At the DFT (LDA) level, hexagonal Pr3Ga3Ge2O10S3 (P-62c) shows a volume per atom of 14.9 A^3/atom.

According to DD-RSH-CAM with spin-orbit coupling, orthorhombic Cs2HgSe2 (Pbam) (r2SCAN+rVV10 optimized structure) has a calculated energy band gap of 3.74 eV. Experimentally, it has an optical gap of 3.0 eV (at an unstated temperature, by diffuse reflectance, on a powder).

According to r2SCANh, CsCl-type ZrCo has a ΔH_f of -0.39 eV per atom. Experiment gives ZrCo (Pm-3m) a formation enthalpy of -71.6 kJ/mol (298 K, direct synthesis calorimetry).

At the DD-r2SCANH with spin-orbit coupling level, anti-La2O3-type Mg3Sb2 (r2SCAN+rVV10 optimized structure) shows a calculated minimum direct band gap of 2.03 eV.

At the AM05 level, thorianite (ThO2) shows a G_iso of 94.1 GPa, an E (polycrystalline average) of 244 GPa, an isotropic Poisson's ratio of 0.295, an elastic stiffness constant C11 of 367 GPa, an elastic stiffness constant C12 of 114 GPa and an elastic stiffness constant C13 of 114 GPa. In experiments on it, the shear modulus is 96.9 GPa (fluorite, 298 K, extrapolated to zero porosity), the Young's modulus is 240 GPa (cubic), the Poisson's ratio is 0.28 (303 K, density 9700 kg/m3), the C11 is 367 GPa (fluorite, single crystal, 300 K, ultrasonic pulse-echo) and the C12 is 111.6 GPa (fluorite, single crystal, 300 K, time-domain Brillouin scattering).

According to r2SCAN+D4, beta-K3AlF6 has a ΔH_f of -3.45 eV per atom. In the lab, K3AlF6 (I41/a) shows a formation enthalpy of -3.4475 eV/atom (298 K).

According to r2SCAN, corrected for spin-orbit coupling, monoclinic Ag2MoI4O14 (C2/c) has a ΔH_f of -0.61 eV per atom.

According to optB88-vdW, antifluorite Li2Se has a ΔH_f of -1.36 eV per atom. In the lab, it shows a formation enthalpy of -442.3 kJ/mol (calorimetry).

According to B3LYP, tetragonal BiCuOSe (P4/nmm) (structure relaxed at the r²SCAN level) has a calculated energy band gap of 1.50 eV. In the lab, it shows a band gap of 0.82 eV (powder, infrared diffuse reflectance).

According to AFQMC, cubic RbCaF3 (Pm-3m) (structure relaxed at the r²SCAN level) (remark: in a supercell of 5 atoms, carried to the infinite crystal by the RPA) has a volume per atom of 17.7 A^3/atom. In the lab, it shows a volume of 17.56 Å³/atom (diffraction).

At the B3LYP level, CsNO3-II shows a calculated minimum direct band gap of 5.72 eV.

At the PBE0 level, orthorhombic ZrGeTe4 (Cmc21) (r2SCAN+rVV10 optimized structure) shows a calculated minimum direct band gap of 1.45 eV.

At the DFT-HSE06 level, monoclinic CuNb3O8 (P21/c) (structure relaxed at the r²SCAN level) shows a calculated energy band gap of 1.76 eV. Measurements on it find a band gap of 1.27 eV (powder, optical absorption edge).

According to optB86b-vdW, wolframite-type MgWO4 (remark: without LO-TO splitting) has an ω_max(Γ) of 898 cm-1. In the lab, it shows a highest zone-centre phonon of 916.8 cm⁻¹ (wolframite, 298 K, highest Raman-active mode, Ag; infrared modes not listed, Raman spectroscopy).

At the DFT-HSE06 level, cubic Laves phase LaAl2 shows a ΔH_f of -0.57 eV per atom. In the lab, it shows a formation enthalpy of -150.7 kJ/mol.

According to B3LYP, orthorhombic Ba2GdInTe5 (Cmc21) (r2SCAN+rVV10 optimized structure) has a calculated energy band gap of 1.73 eV.